Calculated properties

| formula | space group | system | theory | volume per atom [Å³ per atom] | experimental value |
|---|---|---|---|---|---|
| TaNbS5 | Pmm2 | - | MACE-MPA-0 (machine-learned potential) | 23 | - |
| TiO2 | Fd-3m | +3% biaxial strain in the (001) plane | DFT-PBE | 25 | unstrained TiO2 (P42/mnm): volume = 10.40 Å³/atom (diffraction) |
| La2NiS4 | I4/mmm | - | DFT-PBE | 23 | - |
| Pb2HfSnO6 | Pmm2 | +2% biaxial strain in the (010) plane | DFT-r2SCAN | 14 | - |
| Ni3Si | Pm-3m | - | LAK | 11 | - |
| WC-type NbN | - | +1.5% biaxial strain in the (0001) plane | SevenNet-0 (machine-learned potential) | 11 | unstrained NbN (P-6m2): volume = 10.44 Å³/atom (diffraction) |
| B2AsSb | P-4m2 | - | DFT-PBEsol | 16 | - |
| GePb3C3Sn | Pmm2 | -1.5% uniaxial strain along [100] | DFT-PBEsol | 20 | - |
| TiCr3Al2C2 | P3m1 | +3% uniaxial strain along [11-20] | DFT-PBEsol | 12 | - |
| K2NaScF6 | P4/mmm | +0.8% biaxial strain in the (110) plane | DFT-PBE | 16 | unstrained K2NaScF6 (Fm-3m): volume = 15.20 Å³/atom (diffraction) |
| CeNi5 | P6/mmm | at 12 GPa, started as Cccm | MACE-MPA-0 (machine-learned potential) | 13 | CeNi5 (P6/mmm) at ambient pressure: volume = 13.62 Å³/atom (diffraction) |
| Ta2NbCo9 | P-3m1 | -1.5% uniaxial strain along [11-20] | DFT-PBEsol | 11 | - |
| gray As | R-3m | - | optB86b-vdW | 22 | volume = 21.30 Å³/atom (4 K, diffraction) |
| Zn2SnGeO6 | R3 | - | DFT-PBE | 11 | - |
| CoRuAl2 | P4/mmm | - | PET-OMat-S (machine-learned potential) | 13 | - |
| SnHfSe4 | Cmmm | - | DFT-PBE | 28 | - |
| PbGeC2 | P-4m2 | -1% uniaxial strain along [110] | PBE+D3 | 15 | - |
| TaNb2MoCo8 | R3m | +2% biaxial strain in the (0001) plane | MACE-MPA-0 (machine-learned potential) | 13 | - |
| Bi2Se | P-3m1 | -2.4% biaxial strain in the (10-10) plane | DFT-PBEsol | 30 | - |
| CuPt-ordered Ga2PAs | R3m | +1% biaxial strain in the (0001) plane | MACE-MPA-0 (machine-learned potential) | 23 | - |
| La3Tl | Pm-3m | - | PET-OMat-S (machine-learned potential) | 33 | volume = 32.39 Å³/atom (diffraction) |
| V6Cu2CO | P4/mmm | - | DFT-PBE | 12 | - |
| InSn | P63/mmc | +0.5% biaxial strain in the (11-20) plane | DFT-PBEsol | 28 | - |
| W3MoS7Se | P3m1 | -1.5% uniaxial strain along [1-100] | PBE+D3(BJ) | 17 | - |
| Mn6AgZnN2 | P4/mmm | - | MACE-MPA-0 (machine-learned potential) | 12 | - |
| rutile SnO2 | P42/mnm | - | MACE-MPA-0 (machine-learned potential) | 13 | volume = 11.92 Å³/atom (diffraction) |
| Ga5As4Sb | Cm | +3% uniaxial strain along [010] | PET-OMat-S (machine-learned potential) | 25 | - |
| Pd4Bi3Sb | P-6m2 | - | DFT-PBEsol | 22 | - |
| Te2MoS9 | Cmmm | - | DFT-PBE | 29 | - |
| TaAs | I41md | - | MACE-MPA-0 (machine-learned potential) | 17 | - |
| InGaPAs | R3m | +1% biaxial strain in the (0001) plane | GFN1-xTB (tight binding) | 25 | - |
| Fe2ZnB2 | Cmmm | - | MACE-MPA-0 (machine-learned potential) | 9 | - |